Simulation summary

We ran LDA on BaCaNH in P63mc and found that its computed Eg^dir is 1.831 eV. When MgLa2SiO6 in R-3 (-3.6% biaxial strain in the (0001) plane) is calculated with HSE06, the lattice strain perpendicular to the (0001) planes is 2.207 %. When C8H6BrN3O2 in P-1 is calculated with r2SCAN+D3(BJ), the distance from Br to its farthest first-shell neighbor is 1.895 Å. We ran OFR2 on YB12 in Fm-3m and found that its ΔHf is -0.27 eV atom⁻¹. When RuTe5 in Cmmm is calculated with MACE-MPA-0 (machine-learned potential) (remark: doubtful: it relaxed to a cell whose proportions differ from the given one's by over 8%), the lowest optical phonon frequency at Γ (imaginary shown as negative) is -69.36 cm^-1. We ran MACE-MPA-0+D3(BJ) (machine-learned potential) on C3H5NS2 in P-1 and found that its atomic volume is 11.4 Å3/atom. In experiments on it, the volume is 11.34 Å³/atom (120 K, diffraction). When RuIrNi2Al4 in Pmm2 is calculated with TPSS (remark: doubtful: it includes the strain energy of another functional's geometry), the ΔHf is -0.75 eV atom⁻¹. When rock-salt YN in Fm-3m is calculated with r²SCAN, the atomic volume is 14.7 Å3/atom. Measurements on YN (Fm-3m) find a volume of 14.50 Å³/atom (diffraction). When Fe5Ni6Ge in C2/m is calculated with PBEsol (remark: without LO-TO splitting), the highest phonon wavenumber at q = 0 (without LO–TO splitting) is 296 cm^-1. We ran PBEsol on Ti2Ru2CoCuAl2 in P-4m2 and found that its density of states within about 0.2 eV of the Fermi energy is 0.528 states/eV per atom, its isotropic shear modulus μ (Hill approximation) is 88.73 GPa, its modulus of elasticity (Hill average) is 231.9 GPa, its elastic tensor component C11 is 333.0 GPa, its elastic tensor component C12 is 111.5 GPa and its elastic tensor component C13 is 159.5 GPa. We ran rMS-RPBEl on YBi in Pm-3m (remark: doubtful) and found that its average electron speed at the Fermi level is 3.592 10⁵ m/s. We ran MACE-MPA-0 (machine-learned potential) on Y6FeAs2 in P-62m and found that its ΔHf is -0.65 eV atom⁻¹. We ran r²SCAN on Fe3Co4Sn2 in P-3m1 (remark: doubtful: it includes the strain energy of another functional's geometry) and found that its ΔHf is -0.02 eV atom⁻¹. We ran PET-OMat-S (machine-learned potential) on Ca2HfNb3Ir4 in C222 (at 6 GPa) and found that its atomic volume is 20.4 Å3/atom. When InGaCuO4 in R3m is calculated with PBEsol, the total magnetic moment per atom is 0.14 μ_B/atom. We ran r2SCAN+D4 on a sheet of CuCl2 (-1.2% uniaxial strain in its plane, at right angles to a shortest lattice vector) and found that its maximum spin magnetic moment on a single atom is 0.552 Bohr magnetons. We ran LDA on MgPb5Se6 in R32 (remark: doubtful: it includes the strain energy of another functional's geometry) and found that its ΔHf is -0.53 eV atom⁻¹. When RaMgAsH in P3m1 is calculated with SCAN+rVV10, the me* is 0.33 m_0. When C4H8N2O4 in C2/m (+2.4% shear strain between [100] and [010]) is calculated with GLLB-SC (remark: doubtful), the me* is 2.23 m_0. We ran r²SCAN on Y2Au3Si in Pmm2 (+1.5% biaxial strain in the (100) plane) (remark: doubtful) and found that its strain energy per atom is 7.727 meV per atom. When Zr4RuAlC2 in P-6m2 is calculated with PET-MAD-S 1.6 (machine-learned potential), the elastic tensor component C44 is 69.08 GPa, the Hill-averaged Poisson ratio is 0.243, the vL (polycrystal) is 6.260 km s⁻¹, the transverse sound velocity vt of the polycrystalline aggregate is 3.646 km s⁻¹ and the elastic Debye temperature θD is 472.6 K. We ran vdW-DF2 on Cu3AsSeS3 in Ama2 (remark: doubtful: it includes the strain energy of another functional's geometry) and found that its total-energy difference E − E(ordered Cm) is 2.554 meV per atom. When WPd3 in P4/mmm is calculated with MACE-MPA-0 (machine-learned potential), the ΔHf is -0.11 eV atom⁻¹. We ran r²SCAN on ZrSnS2Se2 in Cm (+3% biaxial strain in the (010) plane) and found that its unit cell dimension a is 13.53 Å, its cell parameter along the b axis is 7.449 Å, its lattice constant c is 7.734 Å, its mass density is 4.468 g/cm^3, its mean nearest-neighbour (NN) spacing is 2.603 Å and its d_min(Sn–first shell) is 2.594 Å. When FeSi2 in Fm-3m (+1.5% biaxial strain in the (111) plane, other dimensions held) is calculated with r²SCAN, the mean nearest-neighbour (NN) spacing is 2.334 Å, the d_min(Fe–first shell) is 2.334 Å and the distance from Fe to its farthest first-shell neighbor is 2.338 Å. We ran HSE06 on Rb4HfS4 in I-42m and found that its unit cell dimension a is 7.847 Å, its lattice constant c is 13.44 Å, its mass density is 2.604 g/cm^3, its mean nearest-neighbour (NN) spacing is 2.764 Å, its d_min(Rb–first shell) is 3.212 Å and its distance from Rb to its farthest first-shell neighbor is 3.238 Å. When LiScPb2O6 in R3 is calculated with MACE-MPA-0 (machine-learned potential), the elastic tensor component C44 is 49.82 GPa, the Hill-averaged Poisson ratio is 0.257, the vL (polycrystal) is 4.710 km s⁻¹, the transverse sound velocity vt of the polycrystalline aggregate is 2.693 km s⁻¹ and the elastic Debye temperature θD is 377.6 K. When C6H8Cl2N2Ni in P2/c (at 4.5 GPa) is calculated with LDA, the computed Eg^dir is 0.532 eV. When Ag5Cu3 in I4mm is calculated with MS0 (remark: doubtful: it includes the strain energy of another functional's geometry), the ΔHf is 0.08 eV atom⁻¹. When PdNi6Au3Sn2 in P-3m1 is calculated with r²SCAN, the atomic volume is 14.1 Å3/atom. When In in Pa-3 is calculated with WC, the R at 589 nm is 91.31 %, the real part of the complex refractive index at 589 nm is 0.882, the absorption index k at 589 nm is 6.086, the real part of the complex refractive index at 193 nm is 0.148 and the absorption index k at 193 nm is 1.756. When In (I4/mmm) is measured, the refractive index is 1.02 (at 500 nm). When Ag2Cu2CrTe4 in C2/m is calculated with r²SCAN, the mass density is 7.379 g/cm^3, the mean nearest-neighbour (NN) spacing is 2.682 Å, the unit cell dimension a is 14.72 Å, the cell parameter along the b axis is 3.998 Å, the lattice constant c is 7.875 Å and the ∠(a, c) of the conventional cell is 118.5 degrees.